Simulation summary

| compound | symmetry | case | lab value | method | atomic volume [Å^3/atom] |
|---|---|---|---|---|---|
| disodium disulfide (NaS) | P-62m | at 6 GPa | NaS (R-3m) at ambient pressure: volume = 26.23 Å³/atom (diffraction) | PET-OMat-S (machine-learned potential) | 19.6 |